Calculated properties

Q: What does Tersoff (force field) give for Si3C (space group P-4m2) (+3.6% biaxial strain in the (001) plane)?
A: The average volume per atom is 14.9 Å3/atom.

Task: estimate the PET-MAD-S 1.6 (machine-learned potential) result for Al4Sr (space group No. 139) (+1.5% uniaxial deformation along [001]).
Answer: elastic strain energy 1.227 meV per atom and uniaxial stress σ (positive in tension) 1.208 GPa

Task: estimate the DFT-PBE result for MgGeN2 (space group R-3m) (remark: doubtful: the gap is so narrow that the bands may be inverted).
Answer: electron effective mass 0.18 m_e

Q: What does DFT (r2SCAN) give for AuCu3-type ScIn3 (space group Pm-3m) (remark: doubtful)?
A: The average Fermi velocity is 6.063 10⁵ m/s.

Task: estimate the DFT (LDA) result for a sheet of Br6CdNi2 (-1% in-plane uniaxial strain perpendicular to the shortest lattice vector).
Answer: net spin moment 0.44 μB per atom

Q: What does DFT-PBE give for ordered Ta0.5Nb0.5C (space group No. 123)?
A: The density of electronic states g(E) within roughly 0.2 eV on either side of the Fermi level is 0.337 states/eV per atom.

Q: What does MACE-MPA-0 (machine-learned potential) give for BiCu2GaO4 (space group No. 164)?
A: The bulk elastic modulus is 102 GPa.

Q: What does PET-OMAD-S+D3(BJ) (machine-learned potential) give for BiNaSSe (space group No. 109) (under biaxial strain of -1.5% in the (110) plane)?
A: The average volume per atom is 22.7 Å3/atom.

Task: estimate the B3LYP result for NaCl-type strontium oxide.
Answer: calculated band gap 5.22 eV
Experimentally, it has a band gap of 5.8 eV.

Q: What does rigid-ion Morse (force field) give for Ba3O9Sn2Zr (space group No. 164) (remark: without LO-TO splitting)?
A: The highest phonon wavenumber at q = 0 (without LO–TO splitting) is 844 cm⁻¹.

Q: What does PBE+D3(BJ) give for Cd2I6Pb (space group No. 160)?
A: The electron effective mass is 0.45 m_e.

Task: estimate the DFT (r2SCAN) result for Al3AsSb2 (space group No. 119).
Answer: electron effective mass 0.18 m_e

Q: What does DFT-PBEsol give for NiAs-type PtSn (space group P63/mmc) (-3% uniaxial strain along [11-20]) (remark: without LO-TO splitting)?
A: The highest phonon wavenumber at q = 0 (without LO–TO splitting) is 190 cm⁻¹.

Q: What does DFT (LDA) give for GeBi2S2Te2 (space group R3m) (at 0.5 GPa)?
A: The average volume per atom is 26.0 Å3/atom.

Task: estimate the DFT-PBE result for alpha-zirconium (space group No. 194) (under biaxial strain of +1% in the (10-10) plane).
Answer: density of electronic states g(E) within roughly 0.2 eV on either side of the Fermi level 1.056 states/eV per atom, average Fermi velocity 3.227 10⁵ m/s, elastic strain energy 2.347 meV per atom and direction-averaged in-plane stress σ_ip (positive for tension) 1.622 GPa

Task: estimate the DFT-PBEsol result for titanium dioxide (space group No. 154) (under biaxial strain of -1.2% in the (11-20) plane).
Answer: lowest zone-centre optic mode frequency (negative when imaginary) 68.53 cm⁻¹, average ε_∞ 3.706 and directionally averaged long-wavelength refractive index 1.925
In experiments on unstrained TiO2 (anatase, I41/amd), the refractive index is 2.55 (powder). In experiments on unstrained TiO2 (rutile, P42/mnm), the electronic permittivity is 7.37 (weighted mean over directions).

Q: What does DFT-PBEsol give for cubic PTO?
A: The calculated minimum direct band gap is 1.585 eV.

Q: What does DFT (LDA) give for face-centered cubic antimony?
A: The density of electronic states g(E) within roughly 0.2 eV on either side of the Fermi level is 0.686 states/eV per atom and the average Fermi velocity is 13.99 10⁵ m/s.

Q: What does PET-OMAD-S (machine-learned potential) give for TiSb (space group P63/mmc) (started as wurtzite)?
A: The energy relative to the P63/mmc phase is 405.9 meV per atom.

Q: What does DFT-PBEsol give for GePd6Si2 (space group No. 174)?
A: The enthalpy of formation is -0.70 eV/atom.

Task: estimate the DFT (LDA) result for Mg2ZnO3 (space group P-3m1).
Answer: average volume per atom 9.3 Å3/atom

Task: estimate the DFT-PBE result for AgCuO4 (space group Imma) (-1% uniaxial strain along [010]).
Answer: density of electronic states g(E) within roughly 0.4 eV on either side of the Fermi level 0.691 states/eV per atom, near-E_F spin polarization -1.67 %, largest atomic spin magnetic moment 0.024 μ_B, elastic strain energy 0.541 meV per atom and uniaxial stress σ (positive in tension) -1.149 GPa

Task: estimate the PBE+U result for CrKNa2O3 (space group No. 136).
Answer: net spin moment 0.00 μB per atom

Q: What does MACE-MPA-0 (machine-learned potential) give for ordered Ge0.25Si0.75 (space group No. 156) (+1.6% uniaxial deformation along [0001]) (remark: without LO-TO splitting)?
A: The highest phonon wavenumber at q = 0 (without LO–TO splitting) is 397 cm⁻¹.
When Ge0.25Si0.75 (diamond-type random alloy, Fd-3m) is measured, the highest zone-centre phonon is 502 cm⁻¹ (film, 300 K, Raman scattering).